{"compound": "magnesium cadmium zinc selenide (MgCdZnSe₃)", "space_group": "P3m1, trigonal", "system": "indium at the zinc position (site 2 of 2), 1 in every 6 substituted", "method": "r²SCAN", "unit cell dimension a [Å]": 4.222, "lattice parameter c [Å]": 20.58, "average bond length at the dopant site (4 nearest neighbors) [Å]": 2.771, "volume change per atom [%]": 2.237}
{"compound": "SrMg2Zn2Ge2", "space_group": "R-3m", "method": "PBEsol", "unit cell dimension a [Å]": 4.437, "lattice parameter c [Å]": 24.85}
{"compound": "V₈W intermetallic", "space_group": "I4/mmm, tetragonal", "system": "manganese at the vanadium position (14-fold site), 1 in every 24 substituted", "method": "r²SCAN", "unit cell dimension a [Å]": 8.986, "lattice parameter c [Å]": 2.992, "average bond length at the dopant site (14 nearest neighbors) [Å]": 2.733, "volume change per atom [%]": -0.907}
{"compound": "Mg₈Al₄Ta₄SeN₁₅", "space_group": "P1, triclinic", "method": "r²SCAN", "unit cell dimension a [Å]": 7.850, "b lattice parameter [Å]": 7.889, "lattice parameter c [Å]": 8.534}
{"compound": "Co23B6", "space_group": "Fm-3m", "method": "PBEsol", "unit cell dimension a [Å]": 10.28, "experimental value": "a = 10.462 Å (single crystal, single-crystal X-ray diffraction)"}
{"compound": "V₄Cr intermetallic", "space_group": "R-3m, rhombohedral", "method": "r²SCAN", "unit cell dimension a [Å]": 4.152, "lattice parameter c [Å]": 12.87}
{"compound": "γ-Li₃PS₄", "method": "r²SCAN", "unit cell dimension a [Å]": 7.728, "b lattice parameter [Å]": 6.582, "lattice parameter c [Å]": 6.189, "experimental value": "a = 7.708, b = 6.535, c = 6.136 Å (powder, synchrotron X-ray diffraction, on the paper's own axes)"}
{"compound": "scandium manganese carbide (Sc₂MnC₂)", "space_group": "C2/m, monoclinic", "method": "r²SCAN", "unit cell dimension a [Å]": 10.33, "b lattice parameter [Å]": 4.682, "lattice parameter c [Å]": 6.231, "ρ [g/cc]": 4.259, "average nearest-neighbor distance ⟨d_NN⟩ [Å]": 1.989, "interaxial angle β in the conventional cell [°]": 119.1}
{"compound": "Zr₃AlC₂ MAX phase", "space_group": "P6₃/mmc, hexagonal", "system": "silicon at the carbon position, 1 in every 16 substituted", "method": "r²SCAN", "unit cell dimension a [Å]": 3.363, "lattice parameter c [Å]": 19.97, "average bond length at the dopant site (6 nearest neighbors) [Å]": 2.490, "volume change per atom [%]": 1.845}
{"compound": "Bi₂OS₂", "space_group": "Ibam, orthorhombic", "system": "antimony at the bismuth position, 1 in every 12 substituted", "method": "HSE06", "unit cell dimension a [Å]": 6.951, "b lattice parameter [Å]": 11.42, "lattice parameter c [Å]": 5.748, "average bond length at the dopant site (2 nearest neighbors) [Å]": 2.001, "volume change per atom [%]": 2.141}
{"compound": "Na₃Sr₃P₂Sb", "space_group": "P-62m, hexagonal", "method": "HSE06", "unit cell dimension a [Å]": 7.838, "lattice parameter c [Å]": 4.613, "ρ [g/cc]": 3.488, "average nearest-neighbor distance ⟨d_NN⟩ [Å]": 3.082, "mean separation ⟨d⟩ between phosphorus and its 9 closest neighbors [Å]": 3.174}
{"compound": "KNaLaNbO5", "space_group": "P4/nmm", "method": "r²SCAN", "unit cell dimension a [Å]": 5.796, "lattice parameter c [Å]": 8.272, "experimental value": "a = 5.803, c = 8.271 Å (295 K, powder XRD)"}
{"compound": "tantalum tungsten molybdenum nitride (Ta₂W₂MoN₅)", "space_group": "P-6m2, hexagonal", "system": "hafnium at the tantalum position, 1 in every 8 substituted", "method": "r²SCAN", "unit cell dimension a [Å]": 2.902, "average bond length at the dopant site (6 nearest neighbors) [Å]": 2.246}
{"compound": "calcium vanadium oxide (Ca₃V₂O₈)", "space_group": "C2/m, monoclinic", "system": "germanium at the vanadium position, 1 in every 8 substituted", "method": "HSE06", "unit cell dimension a [Å]": 10.06, "b lattice parameter [Å]": 5.528, "lattice parameter c [Å]": 6.745, "average bond length at the dopant site (4 nearest neighbors) [Å]": 1.755, "volume change per atom [%]": 0.864}
{"compound": "molybdenum telluride (MoTe₂)", "space_group": "P-6m2, hexagonal", "method": "r2SCAN+rVV10", "unit cell dimension a [Å]": 3.537, "lattice parameter c [Å]": 7.830, "ρ [g/cc]": 6.873, "average nearest-neighbor distance ⟨d_NN⟩ [Å]": 2.720, "mean interlayer spacing ⟨d⟩ [Å]": 7.830, "experimental value": "MoTe2 (P63/mmc): density = 7.7 g/cm³"}
{"compound": "Hf₁₅TiIr₈ intermetallic", "space_group": "R-3m, rhombohedral", "method": "r²SCAN", "unit cell dimension a [Å]": 8.611, "lattice parameter c [Å]": 21.65}
{"compound": "Nb₄Mo₃Cr intermetallic", "space_group": "P4/mmm, tetragonal", "system": "vanadium at the niobium position (8-fold site), 1 in every 16 substituted", "method": "r²SCAN", "unit cell dimension a [Å]": 3.180, "lattice parameter c [Å]": 12.70, "average bond length at the dopant site (8 nearest neighbors) [Å]": 2.736, "volume change per atom [%]": -0.898}
{"compound": "Cu₆Zn₃Sn₃S₈Se₄", "space_group": "Cm, monoclinic", "system": "cadmium at the zinc position (site 1 of 3), 1 in every 6 substituted", "method": "r²SCAN", "unit cell dimension a [Å]": 7.839, "b lattice parameter [Å]": 7.790, "lattice parameter c [Å]": 17.03, "average bond length at the dopant site (4 nearest neighbors) [Å]": 2.546, "volume change per atom [%]": 1.139}
{"compound": "barium strontium bismuth oxide (Ba₂Sr₄Bi₃O₂)", "space_group": "I4/mmm, tetragonal", "method": "PBEsol", "unit cell dimension a [Å]": 5.052, "lattice parameter c [Å]": 27.40, "ρ [g/cc]": 6.096, "average nearest-neighbor distance ⟨d_NN⟩ [Å]": 2.800, "shortest interatomic distance d_min [Å]": 2.526}
{"compound": "Ti2S3", "space_group": "R-3", "system": "Ru substituting for Ti (site 2 of 3), 1 in 12", "method": "r²SCAN", "unit cell dimension a [Å]": 5.934, "lattice parameter c [Å]": 17.29, "average bond length at the dopant site (6 nearest neighbors) [Å]": 2.429, "volume change per atom [%]": -0.528}
{"compound": "cesium sodium mercury sulfide (CsNaHgS₂)", "space_group": "Cmme, orthorhombic", "method": "r²SCAN", "unit cell dimension a [Å]": 6.612, "b lattice parameter [Å]": 14.83, "lattice parameter c [Å]": 6.270}
{"compound": "spinel Mg₂VO₄", "system": "phosphorus at the oxygen position, 1 in every 16 substituted", "method": "PBEsol", "unit cell dimension a [Å]": 8.459, "mean shortest interatomic distance from the doping site [Å]": 2.032, "volume change per atom [%]": 4.738}
{"compound": "YPd₃Au₄ intermetallic", "space_group": "C2/m, monoclinic", "method": "r²SCAN", "unit cell dimension a [Å]": 5.869, "b lattice parameter [Å]": 5.869, "lattice parameter c [Å]": 8.626}
{"compound": "Sr₃In₁₁ intermetallic", "space_group": "C2/m, monoclinic", "system": "germanium at the indium position (10-fold site), 1 in every 22 substituted", "method": "PBEsol", "unit cell dimension a [Å]": 12.23, "b lattice parameter [Å]": 14.07, "lattice parameter c [Å]": 4.846, "average bond length at the dopant site (10 nearest neighbors) [Å]": 3.195, "volume change per atom [%]": -0.898}